Calculated properties

With r²SCAN, we obtain for Cs2TiBr3I3 in R3m a directionally averaged hole effective mass (harmonic mean) of 0.791 m₀.
Calculations on Co2Cu2Al in I4/mmm with GGA-PBEsol yield a net magnetization of 0.3 Bohr magnetons per atom.
With GGA-PBEsol, we obtain for In in P63/mmc an atomic volume of 26 A^3/atom. In the lab, In (I4/mmm) shows a volume of 26.02 Å³/atom (diffraction).
Calculations on CuGaCl4 in Cmmm with PBE+D3 yield an atomic volume of 21 A^3/atom. In experiments on CuGaCl4 (P-42c), the volume is 24.90 Å³/atom (288 K, diffraction).
With GGA-PBE, we obtain for La3Ti2AlO9 in P-3m1 an atomic volume of 12 A^3/atom.
With SevenNet-l3i5 (machine-learned potential), we obtain for NiAs-type MnSe (biaxially strained by +3% in the (0001) plane) an atomic volume of 20 A^3/atom. When unstrained MnSe (P63mc) is measured, the volume is 24.70 Å³/atom (diffraction).
Calculations on PbAs2S2Te2 in R-3m with HSE yield a calculated band gap E_g of 0.7 eV.
Calculations on B2 CdAu in Pm-3m with GGA-PBEsol yield a DOS near E_F (about ±0.2 eV) of 0.248 states/eV per atom and a mean Fermi velocity ⟨v_F⟩ of 15.30 10⁵ m/s.
With PET-MAD-S 1.6 (machine-learned potential), we obtain for ordered Hf0.75Zr0.25O2 in I-42m (biaxially strained by +3% in the (100) plane) a strain energy E_s of 22.95 meV per atom and a mean in-plane stress σ_∥ (positive = tensile) of 9.629 GPa.
With GGA-PBEsol, we obtain for La2CoTiS6 in P4/mmm (remark: doubtful) a DOS near E_F (about ±0.2 eV) of 0.243 states/eV per atom.
With PBE+D3(BJ), we obtain for ordered In0.625Ga0.375Se0.75S0.25 in P3m1 (uniaxial strain ε = +0.8% along [0001]) a directionally averaged hole effective mass (harmonic mean) of 0.228 m₀, a strain energy E_s of 0.140 meV per atom and a longitudinal stress in uniaxial tension (+) or compression (−) of 0.262 GPa.
Calculations on NiFe in P-6m2 (-0.8% uniaxial strain along [1-100]) with GGA-PBE yield a net magnetization of 1.6 Bohr magnetons per atom. Experiment gives unstrained Fe0.5Ni0.5 (alloy, Fm-3m) a saturation moment per atom of 1.65 μB (magnetisation).